r2SCAN gives Y₂SiO₅ (yttrium monosilicate) (space group Pnma) (remark: without LO-TO splitting) a top optical phonon of 992 cm-1. In experiments on Y2SiO5 (C2/c), the highest zone-centre phonon is 970.5 cm⁻¹ (infrared generalized ellipsometry). r²SCAN+rVV10 predicts that AgSbSe₃Sr (space group P2₁/m) (remark: without LO-TO splitting) has a top optical phonon of 176 cm-1. r²SCAN+U gives inverse spinel nickel gallate (space group Imma) (remark: without LO-TO splitting) a top optical phonon of 727 cm-1. r2SCAN gives CuSe₂Y (space group P3m1) (remark: without LO-TO splitting) a top optical phonon of 221 cm-1. r2SCAN gives Nb2O2F3 (space group C2/c) (remark: without LO-TO splitting) a top optical phonon of 749 cm-1. Experimentally, it has a highest zone-centre phonon of 786 cm⁻¹ (single crystal, 90 K, Raman scattering). r2SCAN predicts that BaMgO₈Si₂Sr₂ (space group P3̄m1) (remark: without LO-TO splitting) has a top optical phonon of 1013 cm-1. r2SCAN predicts that AsCuF₇ (space group Imma) (remark: without LO-TO splitting) has a top optical phonon of 767 cm-1. r2SCAN predicts that α-tungstic oxide (space group P4/nmm) (remark: has imaginary modes; without LO-TO splitting) has a top optical phonon of 1054 cm-1. r²SCAN+U gives Ca₃Ge₃Mo₂O₁₂ (space group Ia3̄d) (remark: without LO-TO splitting) a top optical phonon of 816 cm-1. r²SCAN+rVV10 gives AgAuSe₄Y₂ (space group P6̄m2) (remark: has imaginary modes; without LO-TO splitting) a top optical phonon of 267 cm-1. r2SCAN predicts that CsNH₂SO₃ (cesium sulfamate) (space group P2₁/c) (remark: without LO-TO splitting) has a top optical phonon of 3430 cm-1. r2SCAN gives Sr2CuWO6 (space group I4/m) (remark: without LO-TO splitting) a top optical phonon of 842 cm-1. Experimentally, Sr2CuWO6 (I4/m) has a highest zone-centre phonon of 857 cm⁻¹ (polycrystal, 295 K, Raman). r²SCAN+rVV10 predicts that MnRbSb (space group P4/nmm) (remark: without LO-TO splitting) has a top optical phonon of 194 cm-1. r2SCAN predicts that AlCsCuF₆ (space group Pnma) (remark: has imaginary modes; without LO-TO splitting) has a top optical phonon of 690 cm-1. r²SCAN+rVV10 predicts that Sn₅SrTe₆ (space group C2/m) (remark: has imaginary modes; without LO-TO splitting) has a top optical phonon of 135 cm-1. r²SCAN+U gives FeO₅Sr₂Y (space group Cmc2₁) (remark: without LO-TO splitting) a top optical phonon of 651 cm-1. r2SCAN predicts that O₄SbSc (space group P2₁/c) (remark: without LO-TO splitting) has a top optical phonon of 776 cm-1. r²SCAN+rVV10 gives Al₂SiTe (space group I4̄2d) (remark: without LO-TO splitting) a top optical phonon of 473 cm-1. r2SCAN gives Mg₃O₄Zn (space group Pmmm) (remark: without LO-TO splitting) a top optical phonon of 585 cm-1. PBEsol+U predicts that MoO₄Ta (space group Cmmm) (remark: has imaginary modes; without LO-TO splitting) has a top optical phonon of 795 cm-1. r2SCAN predicts that LaMgNO (space group Pca2₁) (remark: without LO-TO splitting) has a top optical phonon of 586 cm-1. r2SCAN gives Al₄O₁₂Sb₂Sr (space group I4/m) (remark: without LO-TO splitting) a top optical phonon of 846 cm-1. r2SCAN predicts that RbPO₃ (rubidium metaphosphate) (space group Pnma) (remark: has imaginary modes; without LO-TO splitting) has a top optical phonon of 1264 cm-1. r²SCAN+rVV10 predicts that Au₃Bi₂FrK₂ (space group R3̄m) (remark: without LO-TO splitting) has a top optical phonon of 162 cm-1.